DFT results

Mo4CoNb in Cmm2, orthorhombic, (001)-plane biaxial strain: +2.4%
functional: PET-MAD-S 1.6 (machine-learned potential)
volume: 15.6 Å³ per atom

Zn3Cd2SSe4 in R3m, rhombohedral, (11-20)-plane biaxial strain: -3%
functional: r²SCAN+rVV10
volume: 23.3 Å³ per atom

ZrNbAl4 in F-43m, +0.5% biaxial strain in the (001) plane
functional: r²SCAN
volume: 16.8 Å³ per atom

H4SnNBr3 in R3
functional: sX-LDA
volume: 20.6 Å³ per atom

C54 TiGe2 in Fddd, orthorhombic
functional: rev-vdW-DF2
volume: 16.1 Å³ per atom
observed: volume = 15.97 Å³/atom (diffraction)

SrSnF6 in R-3
functional: PET-MAD-S 1.6 (machine-learned potential)
volume: 13.2 Å³ per atom

KRbSSe in P3m1, trigonal
functional: HSE
volume: 35.5 Å³ per atom

Ca4Pd4ZnAg in C2/m
functional: HSE
volume: 22.0 Å³ per atom

ordered Ag2Sn0.5Ge0.5 in P1, triclinic
functional: r²SCAN
volume: 18.7 Å³ per atom

PtSO4 in I-4, tetragonal
functional: GGA-PBEsol
volume: 12.2 Å³ per atom

LaSb2O4I in P4/mmm, tetragonal
functional: LDA
volume: 17.4 Å³ per atom

K4H2O2BrCl in Pm, monoclinic
functional: PBEsol+D3(BJ)
volume: 20.2 Å³ per atom

Zr2Si in I4/mcm, -0.8% biaxial strain in the (001) plane
functional: GGA-PBEsol
volume: 18.7 Å³ per atom
observed: unstrained Zr2Si (I4/mcm): volume = 19.39 Å³/atom (diffraction)

FeNbTi in Imma, orthorhombic
functional: PET-OMat-S (machine-learned potential)
volume: 15.6 Å³ per atom

GaCuNiRh in F-43m, cubic
functional: PET-OMat-S (machine-learned potential)
volume: 12.6 Å³ per atom

GaZn2Zr2Ge in P-6m2, hexagonal
functional: r²SCAN
volume: 17.0 Å³ per atom